First-principles data

1. LaYC2I2 (Cm), +1.2% biaxial strain in the (001) plane: vdW-DF-cx average volume per atom 26.2 Å³ per atom
2. NiFeP (Pm, no. 6), -1% biaxial strain parallel to (010): PET-OMat-S (machine-learned potential) average volume per atom 10.9 Å³ per atom
3. NiPtFe2 (I4/mmm, no. 139): EAM (force field) elastic stiffness coefficient c44 88.72 GPa, ν (Hill average) 0.380, longitudinal wave velocity of the polycrystalline aggregate 4.260 km/s, transverse sound velocity vt of the polycrystalline aggregate 1.873 km/s, elastic-constant Debye temperature TD 276.7 K
4. IrSrPb2O6 (Fm-3m, no. 225): revPBE ΔEf -1.16 eV atom⁻¹
5. magnesium germanium nitride (MgGeN2) (R-3m, no. 166), -1.6% [0001] uniaxial strain: PBE average Poisson strain 0.159 %
6. BaZrTe6 (Amm2), -1.5% biaxial strain in the (001) plane: PBEsol+D3(BJ) calculated band-gap energy 0.00 eV
7. Hf2CaBaO6 (P4/mmm, no. 123): PET-OMAD-S (machine-learned potential) average volume per atom 13.9 Å³ per atom
8. BiAuSbCl (R3m, no. 160), at 1 gigapascals: HSE06 calculated band-gap energy 1.20 eV
9. NbTaRb2O6 (Pm, no. 6): PBEsol volumetric mass density 6.775 g/cm^3, mean nearest-neighbor separation 2.102 angstrom, unit-cell parameter a 4.064 angstrom, b 4.007 angstrom, lattice constant c 8.138 angstrom, β (conventional cell) 90.13 deg
10. γ-vanadium dihydride (Fm-3m, no. 225): PW91 average volume per atom 6.2 Å³ per atom [experiment: volume 6.49 Å³/atom (diffraction)]
11. Cu3Sr2O4Cl2 (I4/mmm, no. 139): PBEsol spin polarisation of the electronic states near the Fermi level 8.01 %
12. AgRb2Sb (Cmcm, no. 63), +1.6% biaxial strain parallel to (100): PBEsol largest Ag–ligand distance in the first coordination shell 2.684 angstrom, lattice strain Δd/d0 of the (100) planes -0.646 %
13. hafnium zirconate (HfZrO4) (Pc, no. 7): SCAN orientationally averaged effective hole mass (harmonic average) 1.820 m0
14. Nb3W2Mo (P3m1): optB88-vdW average volume per atom 17.0 Å³ per atom
15. InCuC2O6 (R-3, no. 148), +1.5% biaxial strain parallel to (0001): PBE average volume per atom 11.1 Å³ per atom
16. Al4Se3S (P3m1), +1% uniaxial strain along [11-20]: HSE06 calculated band-gap energy 1.70 eV